Calculated properties

* VTe2 (vanadium telluride) (space group P6_3mc): PBEsol density of electronic states g(E) within roughly 0.2 eV on either side of the Fermi level 0.902 states/eV per atom, spin polarization near the Fermi level 74.42 %, max. atomic spin moment ms 1.749 μ_B
* Ba3SeTe2 (space group Immm): PBEsol (remark: without LO-TO splitting) ω_max(Γ) 114 cm⁻¹
* HfZrO4 (hafnium zirconium oxide) (space group C2/m): PBEsol (remark: without LO-TO splitting) ω_max(Γ) 768 cm⁻¹
* ZrMo2O8 (space group C2/c), -1.6% uniaxial strain along [010]: PBEsol cell volume per atom 13 Å^3/atom; vs lab value: unstrained ZrMo2O8 (C2/c): volume = 13.00 Å³/atom (diffraction)